Simulation summary

BKS (force field) predicts that high quartz (silica) (-0.75% strain applied along the [11̄00] axis) has a mean atomic volume of 13.8 Å3/atom. In experiments on unstrained SiO2 (P6222), the volume is 13.23 Å³/atom (diffraction).
PBEsol gives ordered Ge₀.₂₅Si₀.₇₅O₂ (Cmmm, orthorhombic) ((001) biaxial strain, ε = +0.5%) a calculated bandgap energy of 3.79 eV.
PET-OMat-S (machine-learned potential) gives Re1 Ta1 W2 (F4̄3m, cubic) a speed of sound (longitudinal, polycrystalline) of 4.985 km/s, an isotropic aggregate VS of 2.699 km/s and a Debye temperature from elastic wave velocities of 353.8 K.
PET-OMAD-S (machine-learned potential) gives Co1 Ni1 Si2 (Pmn2₁, orthorhombic) ((100) biaxial strain, ε = -0.5%) a mean atomic volume of 11.6 Å3/atom.
PBEsol gives Al1 Ga2 In1 P4 (P4̄m2, tetragonal) (+1.5% strain applied along the [001] axis) a softest optical mode frequency at q = 0 (negative if unstable) of 68.43 1/cm, a mean clamped-ion dielectric constant of 10.29 and a static refractive index n(0) averaged over directions of 3.207.
rSCAN predicts that SnSi4C5 (P3m1) has an electron band mass of 0.41 m₀.
B3LYP predicts that Sc2InGaN4 (P2/m) has a calculated lowest direct band-gap energy E_dir of 3.504 eV.
PBE predicts that ordered WS₀.₅Se₁.₅ (P3m1, trigonal) (remark: doubtful: it includes the strain energy of another functional's geometry) has a formation enthalpy of -0.60 eV/atom.
r2SCAN gives Br1 Cs1 O3 (R3m, rhombohedral) a softest optical mode frequency at q = 0 (negative if unstable) of 77.63 1/cm.
LDA gives WMo3Te8 (Pm) (remark: doubtful: it includes the strain energy of another functional's geometry) a formation enthalpy of -0.23 eV/atom.
PBEsol predicts that C2 Mo1 Si1 (P3m1, trigonal) (+3% (101̄0) biaxial strain, out-of-plane dimension fixed) (remark: without LO-TO splitting) has an ω_max(Γ) of 733 1/cm.
PBEsol gives Co1 Ni3 Si2 (Pmc2₁, orthorhombic) a formation enthalpy of -0.60 eV/atom.
SevenNet-0 (machine-learned potential) predicts that O6 Pb2 S1 Se1 (Pm, monoclinic) ((010) biaxial strain, ε = -1%) has a strain energy per atom of 0.809 meV atom⁻¹ and an average in-plane stress (tensile positive) of -0.812 GPa.
PBE predicts that Ta3VO10 (Pm) (+2% biaxial strain in the (001) plane) (remark: doubtful) has an electron band mass of 3.94 m₀.
PET-OMat-S (machine-learned potential) gives ordered Cd₀.₅Zn₀.₅S (P3m1, trigonal) ((0001) biaxial strain, ε = -1.5%) a strain energy per atom of 3.506 meV atom⁻¹ and an average in-plane stress (tensile positive) of -1.643 GPa.
GFN1-xTB (tight binding) gives bismuth selenide (R3̄m, rhombohedral) a mean atomic volume of 24.5 Å3/atom. In the lab, Bi2Se3 (R-3m) shows a volume of 28.38 Å³/atom (diffraction).
PBEsol predicts that HfZr3O8 (P2) has a formation enthalpy of -3.55 eV/atom.
MACE-MPA-0 (machine-learned potential) predicts that ordered In₀.₅Al₁.₅O₃ (R3, rhombohedral) has a softest optical mode frequency at q = 0 (negative if unstable) of 167.7 1/cm.
SCAN predicts that Al1 As1 Ga1 Sb1 (P3m1, trigonal) ((0001) biaxial strain, ε = -1%) has an electron band mass of 0.40 m₀.
PBEsol gives Pb2HfRuO6 (I4mm) a theoretical density of 10.11 g/cc, a mean nearest-neighbor separation of 2.113 angstrom, an a-axis lattice constant of 5.684 angstrom, a unit-cell edge length c of 8.030 angstrom and a mean bond length between the Ru site and its 6 nearest neighbours of 1.967 angstrom.
PBEsol predicts that Ge1 O6 Si2 (C222, orthorhombic) ((001) biaxial strain, ε = +2.25%) has an electron band mass of 0.53 m₀.
optB88-vdW predicts that Ag1 Ga1 Mg1 Pt1 (F4̄3m, cubic) has a near-Fermi-level density of states (DOS, window half-width ≈ 0.2 eV) of 0.335 states/eV per atom and an average electron speed at the Fermi level of 9.733 10⁵ m/s.
PBE gives F8 Hf1 Na3 (Cmcm, orthorhombic) ((010) biaxial strain, ε = -1.5%) a first-shell Hf bond distance (max.) of 2.019 angstrom and an ε⊥ (normal to the (010) plane) of 0.459 %.
SCAN gives 3C-silicon carbide (F4̄3m, cubic) (-0.5% strain applied along the [001] axis) a calculated lowest direct band-gap energy E_dir of 5.060 eV. In the lab, unstrained SiC (3C, F-43m) shows a smallest direct gap of 6.0 eV (298 K).